DFT results

| crystal | symmetry | case | experimental value | functional | remark | result |
|---|---|---|---|---|---|---|
| Ba3Lu2O5Te | P4/mmm, No. 123 | - | - | MPB, on r2SCAN with the gap of HSE06 | - | shortest anomalous-dispersion wavelength λ_min of a waveguide 719 nm |
| Th3P4-type trihafnium tetranitride (110) | - | - | - | r2SCAN meta-GGA | - | surface energy γ 2.37 J/m^2 |
| anticotunnite sodium monosulfide (001) | - | - | - | r2SCAN+rVV10 | - | surface energy γ 0.52 J/m^2 |
| Mg2ZrCu | P4/nmm | - | - | r2SCAN meta-GGA | - | shear modulus 41 GPa; Young's modulus 100 GPa |
| Cu2MgSiS4 | Pmn21 | - | - | HSE06 hybrid DFT | - | HSE06 birefringence at 248 nm 0.189; refractive index n at 248 nm from the HSE06 band structure 3.13 |
| NbSe5 | Cmcm, No. 63 | - | - | rev-vdW-DF2 | - | ρ 5.44 g/cc; energy relative to competing phases 48 meV per atom; D(EF) 0.28 per eV per atom |
| Hg4BeSe5 | I-4, No. 82 | temperature: 300 | - | Boltzmann equation in the hybrid HSE06 | - | orientationally averaged κph at room temperature from the BTE with HSE06 force constants 1.05 W/(m K); lattice contribution to the thermal conductivity at room temperature, minimized over direction (Boltzmann equation, HSE06 hybrid functional) 0.97 W/(m K); κph anisotropy ratio (max/min, 300 K, HSE06-BTE) 1.12; mean frequency-normalised phonon linewidth at room temperature from HSE06 Boltzmann transport 6.25 %; relative weight of the Wigner coherence term in κ_lat at room temperature (BTE with the HSE06 hybrid functional) 10.66 % |
| HfZnAl | Imma | - | - | r2SCAN meta-GGA | the magnetic order is undecided | net magnetic moment μ 0.00 μB/atom |
| Ba3ThS7 (101) | Imm2, No. 44 | - | - | r2SCAN+rVV10 | may be polar | surface energy γ 0.71 J/m^2 |
| Zr5Zn4 | P63/mcm, No. 193 | - | - | r2SCAN meta-GGA | - | shear modulus 48 GPa; Young's modulus 125 GPa |
| monoclinic AgAsS2 | - | - | - | HSE06 with spin-orbit coupling where it matters, averaged at 300 K, over all directions | - | average hole effective mass (HSE06) 1.81 m_e |
| anti-bixbyite trimagnesium dinitride | - | - | band gap = 2.8 eV | DD-r2SCANH | - | theoretical VBM–CBM gap 3.50 eV |
| Ca2NiPd2 (131) | Cmce, No. 64 | treated as non-magnetic | - | r2SCAN meta-GGA | - | surface energy γ 1.05 J/m^2 |
| HoScO3 | Pnma | - | - | r2SCAN+rVV10 | - | formation energy -3.96 eV per atom |
| Na2PdO2 | Immm | - | - | r2SCAN meta-GGA | - | phononic thermal conductivity κph parallel to the crystallographic a axis at room temperature from the BTE at the r2SCAN level 44.97 W/(m K); b-axis κl at room temperature obtained by solving the BTE with the r²SCAN functional 11.18 W/(m K); c-axis lattice thermal conductivity at room temperature from the Boltzmann transport equation with r2SCAN 8.65 W/(m K); κ-weighted median phonon MFP (r2SCAN, BTE, 300 K) 47.1 nm; isotope-pure κph at room temperature, averaged over directions (BTE, r2SCAN) 22.11 W/(m K); four-phonon scattering fraction for heat-carrying modes at room temperature from the Boltzmann transport equation with r2SCAN 12.4 % |
| Sc11Ni4Al9 | Cmmm, No. 65 | - | - | r2SCAN, for the best-conducting or the mean polarisation | above a zero of ε1 at 1.29 eV that is too damped to count | energy of the lowest-lying plasmon mode for the most conducting or the mean polarization 14.51 eV |